Calculated properties

crystal  space group  case  method  result  expt.
intermetallic MgIn3  I4/mmm, no. 139  Cd substitutional on In (Cd_{In}) (site 1 of 2), 1-in-27 replacement  PBE  unit-cell parameter a 4.595 Å; c lattice constant 9.592 Å; average nearest-neighbor distance at the 12-coordinate dopant site 3.266 Å; lattice volume change on a per-atom basis -0.349 %  -
intermetallic Li5Mg  P-62m, no. 189  -  PBEsol  unit-cell parameter a 5.283 Å; c lattice constant 5.015 Å; density ρ 0.808 g/cm3; average nearest-neighbor distance ⟨dNN⟩ 3.048 Å; min. internuclear distance 3.046 Å  -
PbSi5Ge6  P3m1, no. 156  Ga substitutional on Si (Ga_{Si}) (site 3 of 5), 20% Ga-doped  PBE  unit-cell parameter a 4.044 Å; c lattice constant 20.33 Å; average nearest-neighbor distance at the 4-coordinate dopant site 2.506 Å; lattice volume change on a per-atom basis 1.305 %  -
hafnium zirconium nitride (HfZrN2)  P4/mmm, no. 123  Ta substitutional on Zr (Ta_{Zr}), -0.8% biaxial strain in the (001) plane, 1/8 doping  PBEsol  unit-cell parameter a 3.173 Å; c lattice constant 4.521 Å; average nearest-neighbor distance at the 6-coordinate dopant site 2.220 Å; lattice volume change on a per-atom basis -0.419 %  -
Cd4S3Se  P3m1, no. 156  Cu substitutional on Cd (Cu_{Cd}) (site 4 of 4), 1-in-16 replacement  PBEsol  unit-cell parameter a 4.117 Å; c lattice constant 13.54 Å; average nearest-neighbor distance at the 4-coordinate dopant site 2.323 Å; lattice volume change on a per-atom basis -2.257 %  -
hexagonal MgCsCl3  P63/mmc, no. 194  Ba substitutional on Cs (Ba_{Cs}), 1-in-6 replacement  PBE  unit-cell parameter a 7.422 Å; c lattice constant 6.310 Å; average nearest-neighbor distance at the 12-coordinate dopant site 3.739 Å; lattice volume change on a per-atom basis 0.148 %  -
KNO3  R3m  -  r2SCAN  unit-cell parameter a 5.455 Å; c lattice constant 8.686 Å  a = 5.433, c = 8.825 Å (123 K, diffraction)
MoWSTe3  P3m1, no. 156  Bi substitutional on Te (Bi_{Te}) (site 1 of 3), 1-in-12 replacement  rev-vdW-DF2  unit-cell parameter a 3.424 Å; c lattice constant 13.74 Å; average nearest-neighbor distance at the 3-coordinate dopant site 2.884 Å; lattice volume change on a per-atom basis -0.126 %  -
GeSi5C5Sn  Cm  In substituting for Si (next to 3 C), 1 in 15  PBEsol  unit-cell parameter a 5.726 Å; lattice constant b 9.968 Å; c lattice constant 5.798 Å; average nearest-neighbor distance at the 3-coordinate dopant site 2.162 Å; lattice volume change on a per-atom basis 2.143 %  -
Mg2SSe  P-4m2, no. 115  I substitutional on Se (I_{Se}), 1-in-8 replacement  r2SCAN  unit-cell parameter a 4.127 Å; c lattice constant 5.839 Å; average nearest-neighbor distance at the 4-coordinate dopant site 2.953 Å; lattice volume change on a per-atom basis 2.218 %  -
LaBN2  P-1, no. 2  O substitutional on N (O_{N}) (site 5 of 6), 1-in-12 replacement  PBEsol  unit-cell parameter a 6.535 Å; lattice constant b 6.864 Å; c lattice constant 7.777 Å; mean distance between the dopant and the closest atom 1.409 Å; lattice volume change on a per-atom basis -0.152 %  -
Ta3CN2  Imm2, no. 44  Si substitutional on C (Si_{C}) (site 2 of 2), 25% Si-doped  PBEsol  unit-cell parameter a 3.003 Å; lattice constant b 5.806 Å; c lattice constant 15.58 Å; average nearest-neighbor distance at the 6-coordinate dopant site 2.380 Å; lattice volume change on a per-atom basis 4.329 %  -
half-Heusler TiPtGe  F-43m  -  PBEsol  unit-cell parameter a 5.920 Å  a = 5.935 Å (powder, diffraction)
scandium indium aluminum nitride (Sc3In2AlN6)  P3m1, no. 156  -  PBE  unit-cell parameter a 3.490 Å; c lattice constant 16.37 Å  -
lutetium scandium phosphide (LuScP2)  P4/mmm, no. 123  -  PBE  unit-cell parameter a 3.843 Å; c lattice constant 5.432 Å; density ρ 5.835 g/cm3; average nearest-neighbor distance ⟨dNN⟩ 2.716 Å; average distance from P to its 6 nearest neighbors 2.717 Å  -
BSbO4  I41/amd  -  r2SCAN  unit-cell parameter a 6.235 Å; c lattice constant 5.546 Å; density ρ 6.056 g/cm3; average nearest-neighbor distance ⟨dNN⟩ 1.574 Å; min. internuclear distance 1.478 Å  -
Si2GeSn  Pmm2, no. 25  subjected to -2.4% equibiaxial strain parallel to (001), a {001} plane of the underlying tetragonal lattice  PBE  unit-cell parameter a 3.997 Å; lattice constant b 4.023 Å; c lattice constant 5.962 Å  -
RuCuAl4  R-3m  -  PBEsol  unit-cell parameter a 4.079 Å; c lattice constant 20.27 Å  -
titanium tantalum silicide (TiTa2Si6)  C222, no. 21  -  PBE  unit-cell parameter a 4.770 Å; lattice constant b 8.292 Å; c lattice constant 6.597 Å; density ρ 7.360 g/cm3; average nearest-neighbor distance ⟨dNN⟩ 2.572 Å; min. internuclear distance 2.554 Å  -
sodium sulfide (Na2S)  -  slab cut parallel to the (111) plane, slab thickness of about 11 Å  PBEsol  unit-cell parameter a 4.609 Å; average nearest-neighbor distance ⟨dNN⟩ 2.802 Å; out-of-plane distance between the outermost atoms 9.219 Å  -
yttrium iron boride (YFe2B2)  I4/mmm, no. 139  -  PBE  unit-cell parameter a 3.607 Å; c lattice constant 9.430 Å; density ρ 6.014 g/cm3; average nearest-neighbor distance ⟨dNN⟩ 2.191 Å; min. internuclear distance 1.999 Å  a = 3.546, c = 9.555 Å
niobium selenide (NbSe2)  P63/mmc, no. 194  -  PBE+D3(BJ)  unit-cell parameter a 3.424 Å; c lattice constant 12.16 Å; density ρ 6.746 g/cm3; average nearest-neighbor distance ⟨dNN⟩ 2.593 Å; average layer-to-layer distance 6.081 Å  a = 3.45, c = 12.54 Å (X-ray diffraction), density 6.28 g/cm³
BP  I-4m2, no. 119  As substitutional on P (As_{P}), +1.6% biaxial strain in the (001) plane, 1/16 doping  PBE  unit-cell parameter a 3.266 Å; c lattice constant 4.542 Å; average nearest-neighbor distance at the 4-coordinate dopant site 2.066 Å; lattice volume change on a per-atom basis 0.507 %  -
CdO  Fm-3m  -  PBE  unit-cell parameter a 4.779 Å; density ρ 7.815 g/cm3; average nearest-neighbor distance ⟨dNN⟩ 2.389 Å; min. internuclear distance 2.389 Å  a = 4.68 Å (cubic), density 8.15 g/cm³ (293 K, crystalline)